Computed values

compound	symmetry	system	functional	remark	result	measured
Ca3In2P4 (calcium indium phosphide)	Pnnm, no. 58	T = 300 K	r2SCAN meta-GGA	-	lattice thermal conductivity (a) 1.5 W/(m K); lattice thermal conductivity (b) 1.4 W/(m K); lattice thermal conductivity (c) 2.8 W/(m K)	-
VO2 (vanadium(IV) oxide)	C2/c, no. 15	T = 300 K	r2SCAN+U	-	lattice thermal conductivity (a) 17 W/(m K); lattice thermal conductivity (b) 12 W/(m K); lattice thermal conductivity (c) 15 W/(m K)	VO2 (P21/c): thermal conductivity 3.5 W/(m K) (polycrystal, 99% dense, 295 K, laser flash)
ErPtSb	F-43m	at 300 K	r2SCAN meta-GGA	-	lattice thermal conductivity 6.7 W/(m K); isotopically pure lattice thermal conductivity 6.7 W/(m K); lattice thermal conductivity in 100 nm grains 4.5 W/(m K); lattice thermal diffusivity 3.9 mm²/s; isochoric heat capacity 1.73 MJ/(m³ K); heat capacity weighted anharmonic linewidth percent of frequency 0.78	-
In4Sn3O12	P1	at 300 K	r2SCAN meta-GGA	-	lattice thermal conductivity 3.4 W/(m K); isotopically pure lattice thermal conductivity 3.4 W/(m K); lattice thermal conductivity in 100 nm grains 2.4 W/(m K); lattice thermal diffusivity 1.3 mm²/s; isochoric heat capacity 2.64 MJ/(m³ K); heat capacity weighted anharmonic linewidth percent of frequency 3.3	-
TlScTe2	R-3m	at 300 K	r2SCAN+rVV10	-	lattice thermal conductivity (a) 1.5 W/(m K); lattice thermal conductivity (b) 1.5 W/(m K); lattice thermal conductivity (c) 1.3 W/(m K)	-
CuSbO3F	P-1, no. 2	T = 600 K	r2SCAN meta-GGA	-	lattice thermal conductivity 3.6 W/(m K); isotopically pure lattice thermal conductivity 3.7 W/(m K); lattice thermal conductivity in 100 nm grains 2.9 W/(m K); lattice thermal diffusivity 1.2 mm²/s; isochoric heat capacity 3.17 MJ/(m³ K); heat capacity weighted anharmonic linewidth percent of frequency 4.5	-
HfZrSeS5	Pm	at 300 K	r2SCAN+rVV10	-	lattice thermal conductivity (a) 8.8 W/(m K); lattice thermal conductivity (b) 17 W/(m K); lattice thermal conductivity (c) 1.6 W/(m K)	-
ZnBeTe2 (zinc beryllium telluride)	Cm, no. 8	T = 300 K	r2SCAN+rVV10	-	lattice thermal conductivity (a) 16 W/(m K); lattice thermal conductivity (b) 18 W/(m K); lattice thermal conductivity (c) 15 W/(m K)	-
WMo3Te4S4	P-6m2	at 600 K	r2SCAN+rVV10	metallic, and in good metals electrons carry most of the heat; the lattice part leaves out scattering by electrons, so may be too high	lattice thermal conductivity (a) 25 W/(m K); lattice thermal conductivity (b) 25 W/(m K); lattice thermal conductivity (c) 0.46 W/(m K)	-
Cr2WF8 (chromium tungsten fluoride)	P-1, no. 2	T = 300 K	r2SCAN+U	-	lattice thermal conductivity 2.8 W/(m K); isotopically pure lattice thermal conductivity 2.8 W/(m K); lattice thermal conductivity in 100 nm grains 2.4 W/(m K); lattice thermal diffusivity 1.0 mm²/s; isochoric heat capacity 2.70 MJ/(m³ K); heat capacity weighted anharmonic linewidth percent of frequency 5.2	-
LaWN3	R3c	at 300 K	r2SCAN meta-GGA	-	lattice thermal conductivity 7.5 W/(m K); isotopically pure lattice thermal conductivity 7.5 W/(m K); lattice thermal conductivity in 100 nm grains 5.7 W/(m K); lattice thermal diffusivity 3.1 mm²/s; isochoric heat capacity 2.45 MJ/(m³ K); heat capacity weighted anharmonic linewidth percent of frequency 1.8	-
Ta5B6 (tantalum boride)	Cmmm, no. 65	T = 600 K	r2SCAN meta-GGA	metallic, and in good metals electrons carry most of the heat; the lattice part leaves out scattering by electrons, so may be too high	lattice thermal conductivity (a) 32 W/(m K); lattice thermal conductivity (b) 17 W/(m K); lattice thermal conductivity (c) 25 W/(m K)	-
Ca-Mg-Bi compound CaMg5Bi4	P-3m1, no. 164	T = 300 K	r2SCAN+rVV10	-	lattice thermal conductivity (a) 1.4 W/(m K); lattice thermal conductivity (b) 1.4 W/(m K); lattice thermal conductivity (c) 1.6 W/(m K)	-
KAs4O6I	P6/mmm, no. 191	T = 300 K	r2SCAN+rVV10	-	lattice thermal conductivity (a) 5.5 W/(m K); lattice thermal conductivity (b) 5.5 W/(m K); lattice thermal conductivity (c) 0.65 W/(m K)	-
BaSrTeSe	R3m, no. 160	T = 300 K	r2SCAN+rVV10	-	lattice thermal conductivity (a) 5.0 W/(m K); lattice thermal conductivity (b) 5.0 W/(m K); lattice thermal conductivity (c) 5.6 W/(m K)	-
SrFe2(SO3)4	P2/m, no. 10	T = 300 K	r2SCAN+U	-	lattice thermal conductivity (a) 2.7 W/(m K); lattice thermal conductivity (b) 4.7 W/(m K); lattice thermal conductivity (c) 2.6 W/(m K)	-